Formula & Space group & Case & Functional & Remark & Computed electronic band gap [eV] & lab value \\
\hline
B$_8$N$_7$P & Cm, #8 & +1.6% uniaxial deformation along [100] & GGA-PBE & - & 0.65 & - \\
Fe$_2$PdRu & P4/mmm, #123 & -2.4% uniaxial deformation along [100] & GGA-PBEsol & doubtful & 0.00 & - \\
CdO$_2$Pb & - & nanosheet, ε$_{biax}$ = -1% in plane & HSE03 & - & 2.22 & - \\
InP & - & (001) plane strained biaxially by +2.4%, remaining dimensions unchanged & r²SCAN0 & - & 1.99 & unstrained InP (F-43m): band gap = 1.29 eV (298 K) \\
WMoS4 & - & sheet, on the lattice of WMoSe4 & HSE06@PBE & - & 1.34 & - \\
15R-SiC & R3m & - & HSE & - & 2.88 & band gap = 3.02 eV (15R, 0 K) \\
ILaO & P4/nmm, #129 & - & HSE06@PBE & doubtful & 5.14 & optical gap = 4.82 eV (powder, diffuse reflectance edge) \\
CuKN$_2$Te & P$\bar{4}$m2, #115 & - & LAK & - & 0.00 & - \\
ordered Sn$_{0.5}$Si$_{0.5}$O$_2$ & Pmn2$_1$, #31 & -2.4% (001) biaxial strain & GGA-PBE & - & 1.99 & - \\
Ag$_2$GeLi$_4$Zn & R3m, #160 & +1.5% uniaxial deformation along [0001] & r²SCAN & - & 0.00 & - \\
CdO$_6$Sn$_5$ & Cm, #8 & uniaxial [100] strain of +1.5%, laterally clamped & PBE+D3(BJ) & - & 0.34 & - \\
Al$_5$N$_6$Sc & R3, #146 & - & GW (G0W0@PBE) & - & 5.21 & - \\